Computed values

Within LDA, cubic Sc2Ti2O7 (Fd-3m) is found to have a theoretical smallest direct gap of 2.346 eV.
SnPbAs2 (R3m) was studied in BEEF-vdW, where its density of states within about 0.2 eV of the Fermi level equals 0.537 states/eV per atom and its mean Fermi velocity equals 6.459 10⁵ m/s.
Within WC, tetragonal Pd4CuAgSn2 (P4/nmm) (at 8 GPa) is found to have a density of states within about 0.4 eV of the Fermi level of 0.382 states/eV per atom.
Mg2ScNi9 (R-3m) (+1% biaxial strain in the (0001) plane) was studied in PBEsol+DMFT, where its largest lasting moment of a d shell in the paramagnet equals 0.169 μB, its largest instantaneous moment of a d shell equals 1.000 μB and its mass enhancement of the quasiparticles equals 1.756.
Within HSE06, orthorhombic TiNbRh6In4 (Cmmm) is found to have a density of states within about 0.4 eV of the Fermi level of 0.391 states/eV per atom.
hexagonal YNiIn (P-62m) (+2% biaxial strain in the (10-10) plane) was studied in WC, where its density of states within about 0.2 eV of the Fermi level equals 0.822 states/eV per atom.
Within HISS, Co6PtNi2 (P-3m1) is found to have a theoretical band gap of 0.0 eV.
Within r2SCAN, zinc-blende mercuric oxide is found to have an energy relative to the rocksalt structure of 19.91 meV/atom.
Within LDA, orthorhombic aluminum arsenate (AlAsO4) (Cmcm) (on the lattice of AlNbO4) is found to have a theoretical smallest direct gap of 1.825 eV.
rhombohedral HgSiCl6 (R-3) was studied in PET-MAD-S 1.6 (machine-learned potential), where its formation energy equals -0.9 eV/atom.
Within PET-OMat-S (machine-learned potential), trigonal RuIr2Si2 (P-3m1) is found to have a shear modulus (Hill average) of 83.49 GPa, a Young's modulus (Hill average) of 222.9 GPa, an elastic constant C11 of 352.1 GPa, an elastic constant C12 of 162.2 GPa, an elastic constant C13 of 186.3 GPa and an elastic constant C33 of 266.9 GPa.
Within r2SCAN, tetragonal LaAu2Zn2 (I4/mmm) is found to have a formation energy of -0.6 eV/atom.
Ba2Pd3SiZn4 (C222) was studied in OFR2 (remark: doubtful: it includes the strain energy of another functional's geometry), where its formation energy equals -0.4 eV/atom.
spinel magnesium orthogermanate was studied in optB88-vdW, where its volume equals 10 Å³/atom. When it is measured, the volume is 10.01 Å³/atom (diffraction).
Within r²SCAN-L, Ta2B (I4/mcm) is found to have a density of states within about 0.2 eV of the Fermi level of 0.462 states/eV per atom.
Within HSE06, trigonal In2TiF6 (P-3m1) (+0.8% uniaxial strain along [1-100]) is found to have a mean transverse strain of -0.321 %.
tetragonal dibarium ferrite (Ba2Fe2O5) (P4/mmm) was studied in PET-OMat-S (machine-learned potential) (remark: not the ground state), where its volume equals 15 Å³/atom.
Within PBEsol, tetragonal Ca3PbSe4 (I4/mmm) is found to have a formation energy of -1.6 eV/atom.
Within HSE06+D3, monoclinic ordered HfSe1.25S0.75 (Pm) (Pm order with 54% unlike pairs) is found to have a lattice constant a of 6.389 Å, a lattice constant b of 3.691 Å, a lattice constant c of 12.85 Å, a density of 6.708 g/cm³, a mean distance to the nearest neighbour of 2.585 Å and a β of the conventional cell of 100.1 °.
Within HSE06, RbK2Cu3Sb2 (R-3m) is found to have a formation energy of -0.3 eV/atom.
Within HSE06, rhombohedral Al2PbZrO6 (R3) is found to have a theoretical band gap of 4.3 eV.
wurtzite mercury telluride (P63mc) (on the lattice of CdTe) was studied in LDA, where its lowest optical phonon at the zone centre (negative if imaginary) equals 13.94 cm⁻¹.
trigonal Ba2SrSb2 (P-3m1) was studied in r2SCAN, where its bulk modulus equals 28 GPa.
monoclinic Mg6SSe2Te3 (Pm) was studied in PBEsol, where its formation energy equals -1.0 eV/atom.
GeSi7C2 (Imm2) was studied in HSE06, where its volume equals 16 Å³/atom.
CrPt (P4/mmm) (-3% uniaxial strain along [001]) was studied in LDA, where its density of states within about 0.4 eV of the Fermi level equals 1.085 states/eV per atom and its largest spin moment on one atom equals 1.599 μB. Experiment gives unstrained CrPt (CuAu (L1_0) type, P4/mmm) an ordered moment of 2.24 μB (for Cr, 298 K, neutron diffraction).
monoclinic violet tungsten oxide (W18O49) (P2/m) (-0.75% biaxial strain in the (001) plane) was studied in r2SCAN, where its density of states within about 0.4 eV of the Fermi level equals 0.187 states/eV per atom and its mean in-plane stress, positive in tension equals -3.917 GPa.
Within PET-OMat-S (machine-learned potential), orthorhombic Ru6Ga5P (Immm) (remark: without LO-TO splitting) is found to have a highest zone-center phonon frequency of 277 cm-1.
Within r2SCAN, hexagonal Zn4AlGaO7 (P63/mmc) is found to have a mean electron effective mass of 0.25 m_e.
pyrochlore Y2V2O7 (+2.25% biaxial strain in the (111) plane) was studied in PBEsol, where its net magnetic moment equals 0.2 μB/atom.
Within PBEsol, orthorhombic Hf2NbSn (Cmcm) (remark: without LO-TO splitting) is found to have a highest zone-center phonon frequency of 198 cm-1.
Within r2SCAN, rhombohedral nickel monoaluminide (NiAl) (R-3m) is found to have a density of states within about 0.2 eV of the Fermi level of 0.382 states/eV per atom, a mean Fermi velocity of 6.492 10⁵ m/s, a shear modulus (Hill average) of 69.81 GPa, a Young's modulus (Hill average) of 182.9 GPa, an elastic constant C11 of 253.9 GPa and an elastic constant C12 of 109.6 GPa. Experimentally, NiAl (Pm-3m) has a shear modulus of 71.5 GPa (polycrystal, 295 K). Experimentally, NiAl (Pm-3m) has a Young's modulus of 188 GPa.